[MS2] MgPdGa6 (P4/mmm, tetragonal): volume = 18.0 Å³ per atom
[MACE-MPA-0 (machine-learned potential)] tetragonal rutile stannic oxide: volume = 12.5 Å³ per atom [measured: volume = 11.92 Å³/atom (diffraction)]
[DFT (PBE)] fluorite-type Al2Cu: volume = 16.1 Å³ per atom [measured: Al2Cu (I4/mcm): volume = 14.96 Å³/atom (diffraction)]
[DFT (PBEsol)] Pt2PdNiSi4 (Pm, monoclinic), -1.5% biaxial strain parallel to (001): volume = 13.9 Å³ per atom
[SevenNet-l3i5 (machine-learned potential)] SiSn (P63mc): volume = 28.2 Å³ per atom
[DFT (PBEsol)] Li4Fe3NiO8 (R-3m, rhombohedral): volume = 8.1 Å³ per atom
[DFT (PBEsol)] RuTiS4 (Cmmm, orthorhombic), under 5 GPa pressure: volume = 17.3 Å³ per atom
[MEAM (force field)] α-cobalt (P6_3/mmc, hexagonal), -1.2% biaxial strain parallel to (0001): volume = 10.9 Å³ per atom [measured: unstrained Co (P63/mmc): volume = 11.07 Å³/atom (diffraction)]
[DFT (PBEsol)] Ge4Si3C (Cm, monoclinic): volume = 18.7 Å³ per atom
[DFT (PBE)] In2Sn5 (C2/m, monoclinic): volume = 28.1 Å³ per atom
[PET-OMAD-S (machine-learned potential)] KNaAl2Te4 (I422, tetragonal), uniaxial strain ε = -1.5% along [001]: volume = 29.3 Å³ per atom
[r2SCAN meta-GGA] InGaAsSb (Pm): volume = 28.8 Å³ per atom